Computed values

* W₂MoO₉ (#65): RPBE (remark: doubtful: it includes the strain energy of another functional's geometry) E_f -1.9 eV/atom
* BaZrPb2Se7 (Imma): SevenNet-l3i5 (machine-learned potential) E_f -0.8 eV/atom
* GeBi₄Te₇ (#164), -2.25% axial strain along [1-100] at fixed cross-section: DFT-LDA theoretical VBM–CBM gap 0.4 eV [experiment: unstrained GeBi4Te7 (P-3m1): band gap 0.21 eV (electrical resistivity)]
* Mg₂Cd₂Se₃Te (#8), (001) in-plane biaxial strain of +2.4%, no out-of-plane cell relaxation: WC theoretical VBM–CBM gap 0.8 eV
* AlB₃N₄ (#187), at p = 8 GPa: GFN1-xTB (tight binding) mean atomic volume 9 Å^3/atom
* CoPtCu (P3m1), -0.8% biaxial strain in the (0001) plane: DFT-LDA N(E) within ~0.2 eV of E_F 0.925 states/eV per atom, average Fermi velocity 3.722 10⁵ m/s, spin polarization near the Fermi level -61.51 %, largest atomic spin magnetic moment 1.669 μ_B
* SiC₃O₈ (#5): r2SCAN meta-GGA conduction-band effective mass 2.30 m_e
* zinc blende cadmium sulfide: DFT-LDA theoretical minimum vertical band gap 0.831 eV [experiment: band gap 2.4 eV (zincblende, 300 K, direct)]
* KI, sheet, on the lattice of TlI: HSEsol ionization energy 6.6 eV
* CsCuO (Cmcm): rSCAN (remark: doubtful: it includes the strain energy of another functional's geometry) E_f -1.0 eV/atom
* B2 MgEr: PBEsol+U (remark: doubtful) mean atomic volume 26 Å^3/atom [experiment: volume 26.49 Å³/atom (diffraction)]
* D023 HfAl3 (I4/mmm), -1% uniaxial strain along [001]: PET-OMat-S (machine-learned potential) mean atomic volume 17 Å^3/atom
* HfZrO₄ (HZO) (#65): PW91 (remark: doubtful) conduction-band effective mass 0.89 m_e
* ZrSi₃O₈ (#5), at p = 9 GPa: rigid-ion Morse (force field) (remark: doubtful) mean atomic volume 10 Å^3/atom
* SiGe (#194): DFT (PBEsol) average Fermi velocity 11.69 10⁵ m/s, relative energy vs. the I-4m2 polymorph 51.62 meV/atom
* TiCoNi3Si10 (R3m): PET-OMat-S (machine-learned potential) bulk modulus K 138 GPa
* Ca3Cu2O4Cl2 (I4/mmm): DFT (PBEsol) mean atomic volume 14 Å^3/atom
* PtPdSi2 (Pmc21): PET-OMat-S (machine-learned potential) arithmetic mean of the Voigt and Reuss shear moduli 61.05 GPa, Hill Young's modulus E_H 162.3 GPa, Poisson's ratio ν_H in the Hill approximation 0.330, longitudinal acoustic velocity (polycrystalline average) 4.958 km/s, S-wave velocity of the polycrystalline material 2.500 km/s, Debye temperature from elastic constants 336.9 K
* B₂NP (#164): r2SCAN meta-GGA N(E) within ~0.2 eV of E_F 0.270 states/eV per atom, average Fermi velocity 10.21 10⁵ m/s
* spinel zinc indate: DFT (PBEsol) conduction-band effective mass 0.16 m_e
* Hf₂N (dihafnium nitride) (#136), at p = 4 GPa: optB88-vdW N(E) within ~0.2 eV of E_F 0.431 states/eV per atom
* Sb₄Se₃Te₃ (#2), +1% (001) biaxial strain: PET-OMat-S+D3(BJ) (machine-learned potential) total energy per atom referenced to zero strain 0.878 meV/atom, mean in-plane normal stress in the tension-positive convention 0.489 GPa
* LiAg₇ (#225): PET-OMAD-S (machine-learned potential) (remark: without LO-TO splitting) highest optical phonon frequency at Γ 295 cm^-1
* FeCoB₂ (#26): vdW-DF-C09 N(E) within ~0.2 eV of E_F 0.582 states/eV per atom, spin polarization near the Fermi level -63.72 %, largest atomic spin magnetic moment 0.969 μ_B
* epsilon-FeSi-type nickel monosilicide: DFT (PBE) N(E) within ~0.2 eV of E_F 0.330 states/eV per atom
* Cu₂InAlO₄ (#164), -1.6% (0001) biaxial strain: DFT (PBEsol) lattice strain perpendicular to the (0001) planes 0.794 %
* Ta₂Nb₂WC₅ (#44): BLYP (remark: doubtful: it includes the strain energy of another functional's geometry) E_f -0.5 eV/atom
* In₂SeS (#164), (0001) in-plane biaxial strain of -4.5%, no out-of-plane cell relaxation: HSE06 hybrid DFT theoretical VBM–CBM gap 1.9 eV
* zinc blende gallium nitride (#216): HSE06 hybrid DFT theoretical VBM–CBM gap 2.6 eV [experiment: band gap 3.3 eV (cubic)]
* Al₆P₅As (#156), at p = 1 GPa: PBEsol+D3 conduction-band effective mass 0.31 m_e
* NbMo₂N₃ (#164): MACE-MPA-0 (machine-learned potential) C44 165.3 GPa, Poisson's ratio ν_H in the Hill approximation 0.292, longitudinal acoustic velocity (polycrystalline average) 8.429 km/s, S-wave velocity of the polycrystalline material 4.567 km/s, Debye temperature from elastic constants 697.4 K
* Y₂O₃ (yttrium oxide) (#191), initialized in the P321 phase: MACE-MPA-0+D3(BJ) (machine-learned potential) E_f -3.5 eV/atom [experiment: Y2O3 (Ia-3): formation enthalpy -1908.5 kJ/mol, or -3.9561 eV/atom]